Computed values

Cu1 Ga1 Mg2 S4 (I-42m); DD-RSH-CAM with spin-orbit coupling; calculated E_gap: 3.98 eV
Ruddlesden-Popper K3Ni2F7; r²SCAN+U; calculated E_gap: 5.20 eV
Cr1 Mg1 O4 (Cmcm); HSE06; calculated E_gap: 3.92 eV
double perovskite Ba2ScNbO6 (Fm-3m); DD-r²SCANH with spin-orbit coupling; calculated E_gap: 4.94 eV
O19 Sr7 W4 (C2/m); HSE06; calculated E_gap: 4.28 eV
Ti2V3C5 (C2/m); r2SCAN; calculated E_gap: 0.00 eV
Se3 Y4 Zn1 (I4/mmm); r2SCAN; calculated E_gap: 0.00 eV
Li2 Se3 Sn1 (Cc); HSE06; calculated E_gap: 2.21 eV
Mg4CdTe5 (I-4); HSE06; calculated E_gap: 2.95 eV
Cu3 S1 Ta1 Te3 (R3m); HSE06+D3; calculated E_gap: 1.60 eV
zircon ScVO4; HSE06; calculated E_gap: 4.16 eV; vs observed: optical gap = 3.49 eV (77 K, lowest band of the luminescence excitation spectrum)
PON (I212121), start: r²SCAN; GW (G₀W₀@r²SCAN); calculated E_gap: 8.12 eV